Calculated properties

Q: What does HSE (32% exact exchange) give for C in Al22Ga22In4N48 at −1% strain?
A: The energy of formation from the unstrained binaries is 65 meV per cation.

Q: What does r²SCAN give for Sn<sub>4</sub>Cu<sub>4</sub>Er<sub>3</sub> (Immm, orthorhombic)?
A: The formation enthalpy is -0.54 eV/atom.

Q: What does Quantum ESPRESSO (PBE, equivalent core) give for the H<sub>3</sub>CO–Si–CH<sub>2</sub>–Si–NH<sub>2</sub> surface dimer under +1% strain?
A: The Si(2p) core-electron binding energy shift at the left atom is 1.16 eV and the Si(2p) core-electron binding energy shift at the right atom is 0.72 eV.

Task: estimate the GGA-PBE result for fluorite-type niobium dihydride (Fm-3m, cubic).
Answer: formation enthalpy -0.24 eV/atom

Q: What does r²SCAN give for Mo<sub>2</sub>CBi<sub>2</sub> (P6<sub>3</sub>/mmc, hexagonal)?
A: The density ρ is 10.02 g cm⁻³, the cohesion energy is 4.57 eV/atom and the density of states at the Fermi level is 0.566 per eV per atom.

Task: estimate the DFT code (PBEsol) result for Si(001) + 1 O + 1 Si + 1 H (structure 154264).
Answer: E − E<sub>start</sub> -0.49 eV

Q: What does r²SCAN give for Al<sub>3</sub>IrNi<sub>2</sub>La<sub>3</sub>(20-21) surface (P-62m, hexagonal) (no spin)?
A: The E<sub>surf</sub> is 1.17 J m⁻².

Task: estimate the r²SCAN result for Ni<sub>2</sub>CaBaSi<sub>2</sub>(010) surface (Pmc2<sub>1</sub>, orthorhombic) (no spin).
Answer: E<sub>surf</sub> 0.55 J m⁻²

Task: estimate the HSE (33% exact exchange) result for magnesium-doped c-GaN with a doping level of 10^16.5 cm⁻³, grown in 10^0 bar of hydrogen at 1400 °C (anion share 1) and post-annealed at 800 °C (remark: hydrogen from H2 or its compound with the anion, whichever gives it the lower chemical potential).
Answer: E<sub>A</sub> − E<sub>V</sub> 0.351 eV

Task: estimate the r²SCAN result for Heusler Co2HfSn (Fm-3m).
Answer: magnetic moment per atom 0.50 μB/atom
In the lab, it shows a saturation moment per atom of 0.5025 μB (polycrystal, SQUID magnetometry).

Q: What does r²SCAN give for AlFe<sub>3</sub>C (R-3m, rhombohedral)?
A: The density ρ is 6.18 g cm⁻³, the formation energy ΔE<sub>cp</sub> relative to the most competing phases is 114 meV atom⁻¹, the cohesion energy is 5.07 eV/atom and the density of states at the Fermi level is 0.64 per eV per atom.

Q: What does r²SCAN give for Ba<sub>6</sub>Sb<sub>4</sub>O<sub>9</sub> (P3m1, trigonal)?
A: The calculated band gap is 1.14 eV.

Task: estimate the r2SCAN+rVV10 result for YBr<sub>2</sub>F (P6<sub>3</sub>/mmc, hexagonal).
Answer: magnetic moment per atom 0.00 μB/atom

Task: estimate the VASP (HSE06, coarse mesh) result for InAs at −1% strain.
Answer: log10 of the direct electron Auger coefficient C<sub>n</sub> -27.36 cm⁶/s and min(ΔE<sub>ΓX</sub>, ΔE<sub>ΓL</sub>) 1.12 eV

Q: What does r2SCAN+U give for FeMnBa<sub>2</sub>O<sub>6</sub> (Amm2, orthorhombic)?
A: The density ρ is 6.13 g cm⁻³ and the formation energy ΔE<sub>cp</sub> relative to the most competing phases is 40 meV atom⁻¹.

Task: estimate the r2SCAN+rVV10 result for VZr<sub>2</sub>As<sub>2</sub>(001) surface (I4/mmm, tetragonal).
Answer: workfunction 4.36 eV